Simulation summary

[optB88-vdW] hexagonal Al2SeS (space group P63mc, #186), two-dimensional (2D) nanosheet, 1 layer (remark: doubtful): ionization potential = 6.38 eV
[DFT (PBEsol)] trigonal Hf2Si3C5 (space group P3m1, #156), neutral Hf vacancy (site 1 of 2), 30-atom cell, from the pure elements: formation energy = 7.80 eV
[DFT (PBE)] lonsdaleite silicon, neutral interstitial Si, 36-atom cell: calculated widest gap near the Fermi level = 0.304 eV, calculated gap between filled and empty levels = 0.000 eV [experiment: undoped Si (4-layer polytype, P63/mmc): band gap 1.2 eV (optical transmission)]
[r2SCAN+D3(BJ)] zincblende boron phosphide, (110) surface, 20.8 Å film: calculated smallest direct gap = 1.678 eV [experiment: BP (F-43m): smallest direct gap 4.25 eV (film, photo- and electroreflectance)]
[DFT (PBE)] WMoSSe3 (space group P3m1), neutral Mo vacancy, 24-atom cell, from the pure elements (remark: doubtful: it includes the strain energy of another functional's geometry): formation energy = 5.52 eV
[PBE+D3(BJ)] BiSbSeTe2 (space group P1), Ge substituting for Bi (next to 1 Se and 5 Te), 1 in 6: substitution energy = 0.50 eV
[DFT (PBEsol)] double perovskite Ba2ScTaO6 (space group Fm-3m): mean electronic relative permittivity = 5.033, long-wavelength refractive index (mean over directions) = 2.243, birefringence (extraordinary less ordinary index) = 0.000
[DFT (PBEsol)] orthorhombic CoNiCu (space group Imm2, #44), (100) surface, 4.9 Å film: density of states within about 0.2 eV of the Fermi level = 1.322 states/eV per atom, spin polarisation near the Fermi level = -75.12 %, largest spin moment on one atom = 1.866 μB
[WC] hexagonal CoAg (space group P-6m2, #187), (11-20) surface, 6.7 Å film: magnetic moment = 0.85 μB/atom
[DFT (PBEsol)] trigonal Sc3Y2InAl3N9 (space group P31m, #157): hole mass (harmonic mean over directions) = 0.481 m_e, energy of mixing from ScInAlN3 and ScYAlN3 in the P3m1 structure = -13.24 meV/atom
[r2SCAN+rVV10] BiSbSe3 (space group R3m), sheet, 1 layer (remark: doubtful): electron affinity = 4.86 eV
[LAK] tetragonal Na4SSe (space group P4/mmm, #123) (remark: doubtful: it includes the strain energy of another functional's geometry): formation energy = -1.29 eV/atom
[SCAN] SnGeSb4Te8 (space group P2/m): density of states within about 0.4 eV of the Fermi level = 0.393 states/eV per atom
[DFT (PBE)] orthorhombic TaNbSb2 (space group Imm2, #44), (100) surface, 3.7 Å film: calculated band gap = 0.00 eV
[PBE+D3(BJ)] rock-salt BaO (space group Fm-3m), neutral O vacancy, 32-atom cell (remark: doubtful: a missing or small moment may come from starting with too little spin, or none): net spin moment of the cell = 0.000 μB, largest spin moment on one atom = 0.000 μB
[PBE+D3(BJ)] orthorhombic Mo2Se3Te (space group Pmc21, #26): formation energy = -0.56 eV/atom
[DFT (PBEsol)] GaAlIn2O6 (space group Pm): electron effective mass = 0.20 m_e
[PW91] rhombohedral AlInSc2O6 (space group R3, #146): hole mass (harmonic mean over directions) = 1.820 m_e, energy of mixing from InScO3 and AlScO3 in the R32 structure = -7.591 meV/atom
[vdW-DF-cx] orthorhombic W2CrMoO12 (space group Imm2, #44): volume = 13.8 Å³/atom
[PET-MAD-S 1.6 (machine-learned potential)] CdI2-type iridium ditelluride: volume = 24.7 Å³/atom [experiment: IrTe2 (C2): volume 23.77 Å³/atom (100 K, diffraction)]
[DFT (PBE)] monoclinic InGa3N4 (space group Pm, #6), neutral Ga vacancy (site 3 of 3), 32-atom cell: net spin moment of the cell = 3 μB, largest spin moment on one atom = 0.461 μB
[DFT-LDA] rhombohedral GaAlAsBi (space group R3m, #160), neutral Ga vacancy, 28-atom cell: mean outward shift of the defect site's first shell of neighbours = -0.238 Å, largest shift of a host atom = 0.720 Å
[DFT (PBE)] orthorhombic WMoSi4 (space group Cmmm, #65), neutral W vacancy, 36-atom cell: density of states within about 0.4 eV of the Fermi level = 0.121 states/eV per atom
[WC] rocksalt lead selenide, (110) surface, 6.6 Å film (remark: doubtful: it includes the strain energy of another functional's geometry): surface energy = 0.60 J/m2